DFT results

crystal & space group & system & measured & method & remark & result \\
\hline
LaLuCu2O2Se2 & P4mm & - & - & r²SCAN+D3(BJ)-ATM & - & CBM effective mass 0.27 m0 \\
Cs$_{2}$AuBr & Fm$\bar{3}$m, No. 225 & - & - & vdW-DF-cx & without LO-TO splitting & maximum zone-center phonon frequency (no LO-TO splitting) 89 1/cm \\
wurtz-stannite Ag$_{2}$CdSiS$_{4}$ & - & (010)-plane biaxial strain: +1.6% & unstrained Ag2CdSiS4 (Pmn21): band gap 2.56 eV (powder, diffuse reflectance) & B1WC & - & theoretical smallest direct gap 2.086 eV \\
Bi4O2S2TeSe & Cm & - & - & HSE06+D3(BJ) & - & mean atomic volume 23.5 Å3/atom \\
ordered PbGe$_{0.25}$Sn$_{0.75}$ & Cmm2, No. 35 & - & - & DFT (r2SCAN) & - & longest Pb–neighbour distance in the first coordination sphere 2.973 angstrom \\
Cu$_{2}$InGaTe$_{4}$ & I$\bar{4}$2m, No. 121 & - & - & DFT (r2SCAN) & - & min. optical phonon freq. at Γ (imag. as negative) 51.49 1/cm; κ$_{l}$,avg (300 K) 8.667 W/m·K; lattice thermal conductivity κ$_{L}$ along c at room temperature 7.803 W/m·K; Tr(κ$_{L}$)/3 at room temperature with zero isotopic mass variance 8.809 W/m·K \\
HfZr3Nb2N6 & P-6m2 & - & - & DFT (PBEsol) & - & elastic modulus C$_{33}$ 565.5 GPa; elastic modulus C$_{44}$ 137.6 GPa; ν$_{VRH}$ 0.261; polycrystalline longitudinal elastic wave velocity v$_{l}$ 7.559 km s⁻¹; aggregate shear-wave velocity V$_{S}$ 4.299 km s⁻¹; Debye temperature Θ$_{D}$ from the average sound velocity 635.3 K \\
GaAl$_{2}$N$_{3}$ & P6$_{3}$mc, No. 186 & (0001)-plane biaxial strain: -1% & - & DFT (r2SCAN) & without LO-TO splitting & maximum zone-center phonon frequency (no LO-TO splitting) 878 1/cm \\
Zr2AuZn & P4mm & - & - & WC & - & mean atomic volume 18.8 Å3/atom \\
NiPt$_{3}$Si$_{8}$ & Pm$\bar{3}$m, No. 221 & - & - & DFT-LDA & - & min. optical phonon freq. at Γ (imag. as negative) 81.46 1/cm \\
Ba$_{2}$Er$_{2}$O$_{5}$ & C2/m, No. 12 & (010)-plane biaxial strain: +0.75% & - & DFT (PBEsol) & - & largest atomic spin magnetic moment 2.861 μB; total energy per atom referenced to zero strain 0.654 meV/atom; direction-averaged in-plane stress σ$_{ip}$ (positive for tension) 0.828 GPa \\
Sr$_{2}$OsGa & R3m, No. 160 & - & - & DFT (PBEsol) & - & E$_{form}$ -0.02 eV/atom \\
SrHfCoAs2 & I-4m2 & - & - & HISS & - & theoretical bandgap energy 0.00 eV \\
K$_{4}$SiGeSb$_{4}$ & I222, No. 23 & - & - & hybrid DFT (HSE06) & - & theoretical bandgap energy 1.03 eV \\
MgCd$_{2}$Se$_{2}$Te & Imm2, No. 44 & - & - & DFT (PBEsol) & - & theoretical bandgap energy 0.95 eV \\
zinc-blende BeS & F-43m & -1.5% biaxial strain in the (110) plane & - & hybrid DFT (HSE06) & - & theoretical smallest direct gap 6.741 eV \\
MoPtAl$_{2}$ & P4/mmm, No. 123 & - & - & r²SCAN-L & - & mean atomic volume 14.7 Å3/atom \\
ordered Cd$_{0.5}$Zn$_{0.5}$Te & Pmm2, No. 25 & - & - & PET-OMat-S (machine-learned potential) & - & min. optical phonon freq. at Γ (imag. as negative) 28.76 1/cm \\
Be2SnGeAs4 & I-4 & +1% biaxial strain in the (001) plane & - & DFT (r2SCAN) & - & mean atomic volume 21.3 Å3/atom \\
Bi2ScAlO6 & R3 & - & - & PBEsol0 & - & theoretical bandgap energy 4.74 eV \\
LaCo$_{5}$Al$_{2}$ & I4/mmm, No. 139 & - & - & DFT (r2SCAN) & - & E$_{form}$ 0.05 eV/atom \\
Sr$_{2}$CdAsSb & Cmc2$_{1}$, No. 36 & - & - & hybrid DFT (HSE06) & without LO-TO splitting & maximum zone-center phonon frequency (no LO-TO splitting) 166 1/cm \\
CaMgVI$_{6}$ & P312, No. 149 & - & - & r²SCAN+D3(BJ) & - & E$_{form}$ -1.54 eV/atom \\
TiNi$_{5}$P & P4/mmm, No. 123 & - & - & vdW-DF-C09 & - & E$_{form}$ -0.50 eV/atom \\